Calculated properties

PBEsol predicts that NbRuIr2 (space group P4/mmm) (remark: without LO-TO splitting) has a highest zone-center phonon frequency of 190 cm⁻¹. r²SCAN predicts that TiSiSe (space group P4/nmm, No. 129) (remark: doubtful: it relaxed to a cell whose proportions differ from the given one's by over 8%; without LO-TO splitting) has a highest zone-center phonon frequency of 425 cm⁻¹. r²SCAN gives Mn₂Ru₃Pt₂Ni₃ (space group P4/mmm, No. 123) (remark: doubtful; without LO-TO splitting) a highest zone-center phonon frequency of 255 cm⁻¹. PBEsol predicts that Sb₄N₆Se (space group Pnnm, No. 58) (remark: doubtful: it relaxed to a cell whose proportions differ from the given one's by over 8%; without LO-TO splitting) has a highest zone-center phonon frequency of 827 cm⁻¹. PET-OMAD-S (machine-learned potential) gives PbHg₂Se₂Te (space group Immm, No. 71) (remark: without LO-TO splitting) a highest zone-center phonon frequency of 145 cm⁻¹. HSE06 gives Nb₃P₄ (space group Immm, No. 71) (remark: without LO-TO splitting) a highest zone-center phonon frequency of 705 cm⁻¹. MACE-MPA-0 (machine-learned potential) predicts that LaLuGeN₂O₂ (space group P3m1, No. 156) (remark: without LO-TO splitting) has a highest zone-center phonon frequency of 951 cm⁻¹. MACE-MPA-0 (machine-learned potential) predicts that V₂Pd₃Pt₃ (space group Fmmm, No. 69) (remark: without LO-TO splitting) has a highest zone-center phonon frequency of 240 cm⁻¹. LDA predicts that LiAg₂ (space group Fd3̄m, No. 227) (remark: without LO-TO splitting) has a highest zone-center phonon frequency of 299 cm⁻¹. PET-OMAD-S (machine-learned potential) predicts that MgGeO3 (space group Pbca) (-0.75% biaxial strain in the (001) plane) (remark: without LO-TO splitting) has a highest zone-center phonon frequency of 893 cm⁻¹. Experimentally, unstrained MgGeO3 (Pbca) has a highest zone-centre phonon of 903 cm⁻¹ (powder, micro-Raman spectroscopy). PET-OMat-S (machine-learned potential) predicts that SrCaAu₂In₂ (space group P3̄m1, No. 164) (remark: without LO-TO splitting) has a highest zone-center phonon frequency of 174 cm⁻¹. MACE-MPA-0 (machine-learned potential) predicts that MnFePdNi₅ (space group Amm2, No. 38) (remark: without LO-TO splitting) has a highest zone-center phonon frequency of 267 cm⁻¹. PET-MAD-S 1.6 (machine-learned potential) predicts that LaRhAl₄Si₂ (space group P4/mmm, No. 123) (remark: without LO-TO splitting) has a highest zone-center phonon frequency of 463 cm⁻¹. PET-MAD-S 1.6+D3(BJ) (machine-learned potential) predicts that copper(I) dicyanamide (space group Cmcm, No. 63) (remark: without LO-TO splitting) has a highest zone-center phonon frequency of 2334 cm⁻¹. Experiment gives it a highest zone-centre phonon of 2294 cm⁻¹ (powder, Raman and infrared spectroscopy). MACE-MPA-0 (machine-learned potential) gives V7Cu (space group I4/mmm) (remark: without LO-TO splitting) a highest zone-center phonon frequency of 233 cm⁻¹. rVV10 predicts that C₁₃H₉BrN₂O₂Te (space group P2₁/c, No. 14) (remark: without LO-TO splitting) has a highest zone-center phonon frequency of 3137 cm⁻¹. BEEF-vdW gives Ag3TlZrS4 (space group P-43m) (remark: without LO-TO splitting) a highest zone-center phonon frequency of 364 cm⁻¹. MACE-MPA-0 (machine-learned potential) predicts that K₂Li₂SrP₂ (space group R3̄m, No. 166) (remark: without LO-TO splitting) has a highest zone-center phonon frequency of 336 cm⁻¹. PBEsol gives RuCu₃Al (space group I4mm, No. 107) (remark: without LO-TO splitting) a highest zone-center phonon frequency of 303 cm⁻¹. SevenNet-l3i5 (machine-learned potential) gives Rb₂Sn₂PBi (space group P3m1, No. 156) (remark: without LO-TO splitting) a highest zone-center phonon frequency of 248 cm⁻¹. PBEsol gives MnPtFe₄ (space group Cmmm, No. 65) (remark: without LO-TO splitting) a highest zone-center phonon frequency of 301 cm⁻¹. HSE06 predicts that La₂Pt₄GaAl₃ (space group P4̄m2, No. 115) (remark: without LO-TO splitting) has a highest zone-center phonon frequency of 322 cm⁻¹. PET-MAD-S 1.6+D3(BJ) (machine-learned potential) gives Br₃F (space group Cmc2₁, No. 36) (remark: without LO-TO splitting) a highest zone-center phonon frequency of 460 cm⁻¹. MACE-MPA-0 (machine-learned potential) predicts that AuInSnTe4 (space group I-4) (remark: without LO-TO splitting) has a highest zone-center phonon frequency of 166 cm⁻¹. PET-OMat-S (machine-learned potential) gives Sb7AlN4P4 (space group P3m1) (remark: without LO-TO splitting) a highest zone-center phonon frequency of 594 cm⁻¹. rVV10 gives NbPt₄Se₈Te₂ (space group P3m1, No. 156) (remark: without LO-TO splitting) a highest zone-center phonon frequency of 233 cm⁻¹. EAM (force field) gives Ti₃TaCo₄Al₄ (space group Pmm2, No. 25) (remark: doubtful: it relaxed to a cell whose proportions differ from the given one's by over 8%; without LO-TO splitting) a highest zone-center phonon frequency of 324 cm⁻¹. MACE-MPA-0 (machine-learned potential) predicts that Zr₂NiGa (space group P4/mmm, No. 123) (remark: without LO-TO splitting) has a highest zone-center phonon frequency of 161 cm⁻¹. PET-OMat-S (machine-learned potential) gives V₅C₆ (space group Cmmm, No. 65) (remark: without LO-TO splitting) a highest zone-center phonon frequency of 1262 cm⁻¹. SevenNet-l3i5 (machine-learned potential) gives Y₂ScAlO₆ (space group R3̄, No. 148) (+1.6% uniaxial strain along [0001], other dimensions held) (remark: without LO-TO splitting) a highest zone-center phonon frequency of 674 cm⁻¹. r²SCAN predicts that Ca2PtAu (space group Amm2) (+2.4% uniaxial strain along [100], other dimensions held) (remark: without LO-TO splitting) has a highest zone-center phonon frequency of 202 cm⁻¹. PET-OMat-S (machine-learned potential) predicts that Hf₂Ti₄AgSb (space group Pm, No. 6) (remark: without LO-TO splitting) has a highest zone-center phonon frequency of 281 cm⁻¹.